First-principles data

Formula, Space group, Case, Functional, Remark, Result, lab value
Ni4CsF13, "I-4, tetragonal", -, PBE+U, -, maximum spin magnetic moment on a single atom 2.220 μB, -
PdSeS, P21/c, "+2% uniaxial strain along [001], other dimensions held", rev-vdW-DF2, -, "σ (uniaxial, tension positive) 2.766 GPa", -
LaYTa2O8, P2, -, SevenNet-l3i5+D3(BJ) (machine-learned potential), without LO-TO splitting, highest optical phonon frequency at Γ 785 1/cm, -
ZnMg3Se4, "P-43m, cubic", -, AM05, -, conduction-band effective mass 0.17 m_e, -
orthorhombic MgGeN2, Pna21, -0.75% uniaxial strain along [001], DFT (LDA), -, calculated minimum direct energy gap 2.879 eV, "MgGeN2 (Pna21): band gap 4.28 eV (film, optical transmittance)"
ZnB2CGe, "Pmn2_1, orthorhombic", -, DFT-PBEsol, -, "near-Fermi-level density of states (DOS, window half-width ≈ 0.2 eV) 0.154 states/eV per atom", -
NaLaHf2O6, Fm-3m, at 12 GPa, DFT-r2SCAN, -, bulk modulus B_0 231 GPa, -
Ga8P7Sb, "Cm, monoclinic", -, WC, -, conduction-band effective mass 0.08 m_e, -
tausonite (strontium titanate), -, +3% isotropic strain within the (001) plane, DFT-PBEsol, -, lowest optical phonon frequency at Γ (imaginary shown as negative) -231.0 1/cm; average high-frequency dielectric constant 6.459, unstrained SrTiO3 (Pm-3m): electronic permittivity 6.1 (from refractive index squared)
SrBaO2, "R-3m, rhombohedral", -4.5% isotropic strain within the (0001) plane, HSEsol, -, calculated VBM–CBM gap 3.75 eV, -
beta-Ge3N4, P63/m, -1.5% biaxial strain in the (0001) plane, DFT-PBEsol, -, strain along the (0001) plane normal 0.753 %, -
rutile NbO2, P42/mnm, -, DFT-r2SCAN, -, cell volume per atom 11.8 Å³ per atom, NbO2 (I41/a): volume 11.72 Å³/atom (diffraction)
Ga2Au, "P-3m1, trigonal", -, PET-OMat-S (machine-learned potential), -, bulk modulus B_0 64 GPa, -
ScLiAs2O7, "C2, monoclinic", "+2.4% strain along the [100] axis, no transverse cell relaxation", DFT-PBEsol, -, "hole conductivity effective mass (directional harmonic mean) 3.617 m_e; energy relative to the unstrained structure 2.370 meV per atom; σ (uniaxial, tension positive) 2.902 GPa", -
cubic perovskite strontium ferrate(IV), "Pm-3m, cubic", -, DFT-r2SCAN, -, "near-Fermi-level density of states (DOS, window half-width ≈ 0.2 eV) 0.177 states/eV per atom; near-E_F spin polarization -0.63 %; maximum spin magnetic moment on a single atom 3.241 μB", "ordered moment 2.7 μB (perovskite, for Fe, 77 K, helical spin structure)"
TaSiCSn, Pmm2, at 7.5 GPa, DFT-PBE, -, "near-Fermi-level density of states (DOS, window half-width ≈ 0.2 eV) 0.526 states/eV per atom; Fermi-surface average of v_F 3.969 10⁵ m/s", -
Fe2Co2PtNi, Amm2, +2% biaxial strain in the (001) plane, DFT-PBE, -, cell volume per atom 12.3 Å³ per atom, -
MoNbAs2, "Pmm2, orthorhombic", +1% isotropic strain within the (010) plane, DFT-PBEsol, -, longest Mo bond length in the first coordination shell 2.563 angstrom; strain along the (010) plane normal -0.799 %, -
MoWSe2Te2, "P-6m2, hexagonal", -, rVV10, doubtful, hole conductivity effective mass (directional harmonic mean) 1.000 m_e, -
BaPO3, "P2_1/c, monoclinic", uniaxial [100] strain of -1.5%, PET-OMAD-S (machine-learned potential), -, "energy relative to the unstrained structure 0.431 meV per atom; σ (uniaxial, tension positive) -0.511 GPa", -
BiAlPd4Y4, "P4/m, tetragonal", uniaxial [100] strain of -1.5%, PW91, -, cell volume per atom 22.2 Å³ per atom, -
51R-SiC, R3m, -, MACE-MPA-0 (machine-learned potential), -, formation enthalpy -0.28 eV/atom, "SiC (cubic, beta, F-43m): formation enthalpy -65.3 kJ/mol (298.15 K)"
ZnCoO2, "P3m1, trigonal", "(0001)-plane biaxial strain: +1.5%, cell clamped out of plane", PET-OMat-S (machine-learned potential), not the ground state, energy relative to the unstrained structure 5.089 meV per atom; average in-plane stress (σ_xx + σ_yy)/2 (tensile > 0) 4.152 GPa, -
SnSi3O8, "C2, monoclinic", -, MACE-MPA-0+D3(BJ) (machine-learned potential), -, cell volume per atom 15.1 Å³ per atom, -